Q: What does PET-MAD-S 1.6 (machine-learned potential) give for GaAl3N4 (space group Cm)?
A: The volume is 10.7 Å³ per atom.

Q: What does DFT (PBEsol) give for spinel FeCr2S4 (space group Fd-3m)?
A: The energy of formation is -0.64 eV per atom.
In experiments on FeCr2S4 (Fd-3m), the formation enthalpy is -488 kJ/mol (at 298 K, by galvanic cell measurements).

Q: What does PET-MAD-S 1.6 (machine-learned potential) give for ZrWTe4 (space group Pc)?
A: The bulk modulus is 72 GPa.

Task: estimate the DFT (PBE) result for Be15V6Ni8 (space group Fm-3m).
Answer: volume 9.6 Å³ per atom

Task: estimate the vdW-DF-cx result for NaInClBr (space group P4mm).
Answer: volume 26.0 Å³ per atom

Task: estimate the RPBE result for beta-NiMn (remark: doubtful: it includes the strain energy of another functional's geometry).
Answer: energy of formation -0.11 eV per atom

Task: estimate the DFT (PBE) result for RuCo (space group R-3m) (remark: not the ground state).
Answer: density of states within about 0.2 eV of the Fermi level 1.291 states/eV per atom, mean Fermi velocity 4.280 10⁵ m/s, spin polarisation near the Fermi level -18.85 % and largest spin moment on one atom 1.075 μB

Task: estimate the DFT (r2SCAN) result for ordered Sn0.25Ge0.25Si0.5O2 (space group P3) (biaxially strained by +2.4% in the (0001) plane, cell otherwise fixed).
Answer: hole mass (harmonic mean over directions) 2.593 m_e, energy relative to the unstrained cell 3.220 meV/atom and mean in-plane stress, positive in tension 1.491 GPa

Q: What does MACE-MPA-0 (machine-learned potential) give for Zn3S2Se (space group Imm2) (-2% (010) biaxial strain)?
A: The energy relative to the unstrained cell is 6.775 meV/atom and the mean in-plane stress, positive in tension is -2.570 GPa.

Task: estimate the MACE-MPA-0 (machine-learned potential) result for TiNbWC3 (space group P3m1).
Answer: elastic constant C44 205.9 GPa, Poisson's ratio (Hill average) 0.278, longitudinal speed of sound in a polycrystal 7.644 km/s, transverse speed of sound in a polycrystal 4.242 km/s and elastic Debye temperature 640.0 K

Task: estimate the PW91 result for alpha-GaN (remark: without LO-TO splitting).
Answer: top optical phonon 652 cm⁻¹
In the lab, it shows a highest zone-centre phonon of 692 cm⁻¹ (300 K, inelastic x-ray scattering).

Task: estimate the DFT (PBEsol) result for cubic SrTiO3 (space group Pm-3m) (+1% biaxial strain in the (001) plane).
Answer: calculated smallest direct gap 2.122 eV
When unstrained SrTiO3 (perovskite, Pm-3m) is measured, the smallest direct gap is 3.75 eV (ellipsometry).